orthorhombic hafnia (#29) (uniaxial [001] strain of -1.5%) was studied in r2SCAN meta-GGA (remark: without LO-TO splitting), where its highest optical phonon frequency at Γ equals 754 cm⁻¹. When unstrained HfO2 (P21/c) is measured, the highest zone-centre phonon is 773 cm⁻¹ (Raman scattering).
Within AM05, tetragonal PdNiSn (#131) (at the lattice parameters of CuNiSn) is found to have a total magnetic moment per atom of 0.00 Bohr magnetons per atom.
ScClBr2 (C2/m) was studied in HSE06+D3, where its average bond length from Br to its 2 closest atoms equals 2.647 Å.
tetragonal CsRbTe (#129) was studied in DFT (PBEsol) (remark: without LO-TO splitting), where its highest optical phonon frequency at Γ equals 82 cm⁻¹.